compound  space group  case  theory  remark  volume per atom [Å^3/atom]  measured
Ni2CuSn2  P3m1  -  OFR2  -  15.5  -
HfZrSi2C4  P3m1  +3% biaxial strain in the (0001) plane  DFT (r2SCAN)  -  13.8  -
YRu  Pm-3m  -2.25% uniaxial strain along [111]  hybrid DFT (HSE06)  -  19.2  -
ZnSc2GeN4  I-42m  -  MACE-MPA-0+D3(BJ) (machine-learned potential)  -  12.8  -
MnFeRhGe  F-43m  -1.6% biaxial strain in the (111) plane  DFT (r2SCAN)  -  12.4  -
CsKSeF6  P312  -  PBEsol+D3(BJ)  -  21.3  -
Na2FeC5N6H4O3  Pnnm  -3% biaxial strain in the (001) plane  DFT-PBEsol  -  13.0  unstrained Na2FeC5N6H4O3 (Pnnm): volume 13.72 Å³/atom (293 K, diffraction)
La2CoNiC  P4/mmm  -  hybrid DFT (HSE06)  -  19.6  -
In2GaYN4  Amm2  -  DFT-PBEsol  -  15.0  -
Ni3In  Pm-3m  -  DFT-PBEsol  -  12.5  -
RuMo2SiN2  P4mm  -  PET-OMat-S (machine-learned potential)  -  11.5  -
V4Cr  R-3m  -  MACE-MPA-0 (machine-learned potential)  -  12.9  -
LaCo2As2  I4/mmm  -  SevenNet-l3i5 (machine-learned potential)  -  17.4  volume 17.21 Å³/atom (298 K, diffraction)
Mo4IrRhNi2  P4/mmm  -  PET-OMat-S (machine-learned potential)  -  14.0  -
Na2HgMnCl6  R3  no spin  DFT-PBEsol  -  22.4  -
Zr2Ti2Fe2As3  Ima2  -  DFT-PBEsol  -  15.0  -
CdSiBr6  R-3  -  BEEF-vdW  -  29.2  -
BaCaHgP2  P1  P1 order with 57% unlike pairs  DFT (r2SCAN)  -  27.1  -
TiGeO4  C2/m  -  SevenNet-0+D3(BJ) (machine-learned potential)  -  11.1  -
HfZr  P-6m2  +3% biaxial strain in the (0001) plane  SevenNet-l3i5 (machine-learned potential)  -  23.5  -
YAu4Hg2  I4/mmm  -  DFT (LDA)  -  19.4  -
La6IrO12  R-3  -  SevenNet-l3i5 (machine-learned potential)  -  16.2  -
Cs2BaCdAs2  I4mm  -  DFT (r2SCAN)  -  38.8  -
Cd4MgHgSe4Te2  Pmm2  at 3 GPa  DFT-PBEsol  -  28.3  -
HfTiSe2Te2  Cm  -  rVV10  -  27.1  -
FePd3  I4/mmm  -  MACE-MPA-0 (machine-learned potential)  -  14.8  -
MgNiO2  Pmmm  -  rigid-ion Morse (force field)  -  9.4  -
FeCoPt5  R3m  -  PET-OMat-S (machine-learned potential)  -  14.6  -
NiPtCuAl3  Pmm2  -  SG4  -  15.8  -
WZrS2Se2  P3m1  -  GFN1-xTB (tight binding)  doubtful: it relaxed to a cell whose proportions differ from the given one's by over 8%  19.9  -
Nb5V2  R-3m  -  DFT (r2SCAN)  -  16.7  -
ScZrN  P-6m2  -  PET-MAD-S 1.6 (machine-learned potential)  -  15.8  -